{"compound": "monoclinic Br2Cl2Pt", "space_group": "P2/m", "method": "rVV10", "remark": "without LO-TO splitting", "highest zone-center phonon [cm-1]": 305}
{"compound": "Cd2Ga2S5", "space_group": "P-3m1", "method": "HSE06+D3", "remark": "without LO-TO splitting", "highest zone-center phonon [cm-1]": 460}
{"compound": "AgMg2GaO4", "space_group": "I-42m", "method": "r2SCAN", "remark": "without LO-TO splitting", "highest zone-center phonon [cm-1]": 651}
{"compound": "BaAg2SnS2Se2", "space_group": "C2", "system": "-1% biaxial strain in the (001) plane", "method": "PET-OMat-S+D3(BJ) (machine-learned potential)", "remark": "without LO-TO splitting", "highest zone-center phonon [cm-1]": 328}
{"compound": "rhombohedral Al2As3In3P2", "space_group": "R3m", "method": "r2SCAN", "remark": "without LO-TO splitting", "highest zone-center phonon [cm-1]": 434}
{"compound": "α-Bi2O5Se", "space_group": "Aem2", "system": "+1.5% biaxial strain in the (001) plane", "method": "r2SCAN+D3(BJ)", "remark": "without LO-TO splitting", "highest zone-center phonon [cm-1]": 816}
{"compound": "trigonal CdO3Sr2", "space_group": "P-3m1", "method": "PBEsol", "remark": "without LO-TO splitting", "highest zone-center phonon [cm-1]": 437}
{"compound": "orthorhombic AlCY", "space_group": "Cmcm", "method": "HSE06", "remark": "without LO-TO splitting", "highest zone-center phonon [cm-1]": 611}
{"compound": "MnP-type nickel germanide", "system": "-0.8% biaxial strain in the (010) plane", "method": "HSE06", "remark": "without LO-TO splitting", "highest zone-center phonon [cm-1]": 282}
{"compound": "rhombohedral CdCu2Sr", "space_group": "R-3m", "method": "PBEsol", "remark": "without LO-TO splitting", "highest zone-center phonon [cm-1]": 200}
{"compound": "SrGe4O9", "space_group": "C2", "method": "rigid-ion Morse (force field)", "remark": "without LO-TO splitting", "highest zone-center phonon [cm-1]": 972}
{"compound": "gray selenium", "system": "+0.75% uniaxial strain along [1-100]", "method": "r2SCAN+D3(BJ)", "remark": "doubtful: it relaxed to a cell whose proportions differ from the given one's by over 8%; without LO-TO splitting", "highest zone-center phonon [cm-1]": 235, "lab value": "unstrained Se (trigonal, P3121): highest zone-centre phonon = 29.5 meV (A1 mode, Raman)"}
{"compound": "orthorhombic Au2CaSrZn", "space_group": "Imm2", "method": "HSE06", "remark": "without LO-TO splitting", "highest zone-center phonon [cm-1]": 157}
{"compound": "orthorhombic Cs4Mg2SiSn", "space_group": "Amm2", "method": "PBEsol", "remark": "without LO-TO splitting", "highest zone-center phonon [cm-1]": 349}
{"compound": "tetragonal CoNiS2", "space_group": "P-4m2", "method": "r2SCAN+rVV10", "remark": "not the ground state; without LO-TO splitting", "highest zone-center phonon [cm-1]": 343}
{"compound": "trigonal Cs2F6Pd", "space_group": "P-3m1", "system": "at 5 GPa", "method": "r2SCAN+D3(BJ)", "remark": "without LO-TO splitting", "highest zone-center phonon [cm-1]": 600}
{"compound": "hexagonal AuGa3Ge2Mg3", "space_group": "P-62m", "method": "PBEsol", "remark": "without LO-TO splitting", "highest zone-center phonon [cm-1]": 220}
{"compound": "rutile germanium dioxide", "system": "-1% uniaxial strain along [110]", "method": "PBEsol", "remark": "without LO-TO splitting", "highest zone-center phonon [cm-1]": 829, "lab value": "unstrained GeO2 (rutile, P42/mnm): highest zone-centre phonon = 870 cm⁻¹ (single crystal, nonpolarized backscattering Raman)"}
{"compound": "tetragonal Al4IrSi2Sr", "space_group": "P4/mmm", "method": "PBEsol", "remark": "without LO-TO splitting", "highest zone-center phonon [cm-1]": 429}
{"compound": "Zn2SeTe", "space_group": "P3m1", "method": "MACE-MPA-0 (machine-learned potential)", "remark": "without LO-TO splitting", "highest zone-center phonon [cm-1]": 209}
{"compound": "K2NiF4-type dicalcium silicate", "system": "+3% shear strain between [001] and [100]", "method": "HSE06", "remark": "without LO-TO splitting", "highest zone-center phonon [cm-1]": 741}
{"compound": "tetragonal MoRuTaV", "space_group": "P4mm", "system": "+1% biaxial strain in the (100) plane", "method": "PET-MAD-S 1.6 (machine-learned potential)", "remark": "without LO-TO splitting", "highest zone-center phonon [cm-1]": 273}
{"compound": "rhombohedral As2Ga5P2Sb", "space_group": "R3m", "method": "r2SCAN", "remark": "without LO-TO splitting", "highest zone-center phonon [cm-1]": 371}
{"compound": "trigonal CrLi2O2", "space_group": "P-3m1", "method": "PBEsol", "remark": "not the ground state; without LO-TO splitting", "highest zone-center phonon [cm-1]": 670}